Calculated properties

| formula | space group | case | theory | V/N [Å^3/atom] | experimental value |
|---|---|---|---|---|---|
| W2Si3C5 | Imm2 | - | DFT (PBEsol) | 11.4 | - |
| Pt2PdSe6 | P-31m | - | rVV10 | 21.5 | - |
| Mg2OsGa3 | R-3m | - | SevenNet-l3i5 (machine-learned potential) | 16.8 | - |
| tetragonal InTe | I4/mcm | +1.6% uniaxial strain along [001] | r2SCAN meta-GGA | 33.6 | unstrained InTe (Fm-3m): volume = 29.22 Å³/atom (diffraction) |
| MnCoPdAu6 | Cm | - | DFT (PBEsol) | 15.7 | - |
| IrRhSi2 | P21/m | +1% biaxial strain in the (010) plane | OFR2 | 13.9 | - |
| Mn2C | P63/mmc | - | optB88-vdW | 8.9 | - |
| W2MoSiC4 | P3m1 | - | PET-OMat-S (machine-learned potential) | 12.2 | - |